DFT results

Ni₄TiS₄ (I-42m, no. 121); r²SCAN; field gradient Vzz (Ti) 0.50 ×10²¹ V/m²; field gradient's asymmetry (Ti) 0.00; quadrupole coupling size (Ti) 3.00 MHz; highest NQR line (Ti) 0.642 MHz; field gradient Vzz (S) -4.00 ×10²¹ V/m²; field gradient's asymmetry (S) 0.03
SrAuGe3 (I4mm); r²SCAN; field gradient Vzz (Sr) 1.30 ×10²¹ V/m²; field gradient's asymmetry (Sr) 0.00; quadrupole coupling size (Sr) 9.62 MHz; highest NQR line (Sr) 1.60 MHz
Ni₄AgIn (F-43m, no. 216); r²SCAN; field gradient Vzz (Ni) -1.36 ×10²¹ V/m²; field gradient's asymmetry (Ni) 0.00; quadrupole coupling size (Ni) 5.33 MHz; highest NQR line (Ni) 2.67 MHz; field gradient Vzz (Ag) 0.00 ×10²¹ V/m²; field gradient Vzz (In) 0.00 ×10²¹ V/m²
Ba₂GaGe (Amm2, no. 38); r²SCAN; field gradient Vzz (Ga) -3.06 ×10²¹ V/m²; field gradient's asymmetry (Ga) 0.76; quadrupole coupling size (Ga) 12.6 MHz; highest NQR line (Ga) 6.90 MHz; field gradient Vzz (Ge) -5.79 ×10²¹ V/m²; field gradient's asymmetry (Ge) 0.83
C16H32CuN14O6 (P-1); r²SCAN+rVV10; field gradient Vzz (Cu) -7.04 ×10²¹ V/m²; field gradient's asymmetry (Cu) 0.17; quadrupole coupling size (Cu) 37.5 MHz; highest NQR line (Cu) 18.8 MHz
CrZn₅ (Cmmm, no. 65); r²SCAN; field gradient Vzz (Cr) -1.28 ×10²¹ V/m²; field gradient's asymmetry (Cr) 0.63; quadrupole coupling size (Cr) 4.63 MHz; highest NQR line (Cr) 2.46 MHz
YAuSnSeS₂ (Cmcm, no. 63); r²SCAN+rVV10; field gradient Vzz (Y) 5.44 ×10²¹ V/m²; field gradient's asymmetry (Y) 0.14; field gradient Vzz (Sn) 22.1 ×10²¹ V/m²; field gradient's asymmetry (Sn) 0.18; field gradient Vzz (Se) -16.3 ×10²¹ V/m²; field gradient's asymmetry (Se) 0.33
Ba₃SrNb₂O₉ (P6₃/mmc, no. 194); r²SCAN; field gradient Vzz (Sr) -10.6 ×10²¹ V/m²; field gradient's asymmetry (Sr) 0.00; quadrupole coupling size (Sr) 78.1 MHz; highest NQR line (Sr) 13.0 MHz; field gradient Vzz (Nb) 5.63 ×10²¹ V/m²; field gradient's asymmetry (Nb) 0.00
HfZr₂C₃ (C2/m, no. 12); r²SCAN; field gradient Vzz (Hf) 0.14 ×10²¹ V/m²; field gradient's asymmetry (Hf) 0.01; quadrupole coupling size (Hf) 11.1 MHz; highest NQR line (Hf) 2.38 MHz
Ca₂ScRh₅Ge₂ (P4/mbm, no. 127); r²SCAN; field gradient Vzz (Ca) 2.13 ×10²¹ V/m²; field gradient's asymmetry (Ca) 0.62; quadrupole coupling size (Ca) 2.10 MHz; highest NQR line (Ca) 0.432 MHz; field gradient Vzz (Sc) -0.26 ×10²¹ V/m²; field gradient's asymmetry (Sc) 0.00
C₈H₅Mn₂NO₈ (P-1, no. 2); r²SCAN+rVV10; field gradient Vzz (N) -7.83 ×10²¹ V/m²; field gradient's asymmetry (N) 0.25; quadrupole coupling size (N) 3.87 MHz; highest NQR line (N) 3.15 MHz
RbCr3S3 (P63/m); r²SCAN; field gradient Vzz (Rb) 2.69 ×10²¹ V/m²; field gradient's asymmetry (Rb) 0.00; quadrupole coupling size (Rb) 8.68 MHz; highest NQR line (Rb) 4.34 MHz; field gradient Vzz (Cr) -2.61 ×10²¹ V/m²; field gradient's asymmetry (Cr) 0.80
Mg (I4/mmm); r²SCAN; field gradient Vzz (Mg) -0.13 ×10²¹ V/m²; field gradient's asymmetry (Mg) 0.00; quadrupole coupling size (Mg) 0.622 MHz; highest NQR line (Mg) 0.187 MHz [measured: Mg (P63/mmc): quadrupole coupling 0.324 MHz (for Mg, for ²⁵Mg, at 4.2 K, by nuclear magnetic resonance, on a polycrystal)]
La₂Ni₂GeSi (P-6m2, no. 187); r²SCAN; field gradient Vzz (La) -11.2 ×10²¹ V/m²; field gradient's asymmetry (La) 0.00; quadrupole coupling size (La) 55.7 MHz; highest NQR line (La) 11.9 MHz; field gradient Vzz (Ge) 1.26 ×10²¹ V/m²; field gradient's asymmetry (Ge) 0.00
Ti₄Co₃Zn (Pmmm, no. 47); r²SCAN; field gradient Vzz (Zn) -0.21 ×10²¹ V/m²; field gradient's asymmetry (Zn) 0.93; quadrupole coupling size (Zn) 0.617 MHz; highest NQR line (Zn) 0.165 MHz
Sr₆In₂Ga (Fmmm, no. 69); r²SCAN; field gradient Vzz (In) -3.88 ×10²¹ V/m²; field gradient's asymmetry (In) 0.22; quadrupole coupling size (In) 72.4 MHz; highest NQR line (In) 12.0 MHz; field gradient Vzz (Ga) -1.48 ×10²¹ V/m²; field gradient's asymmetry (Ga) 0.65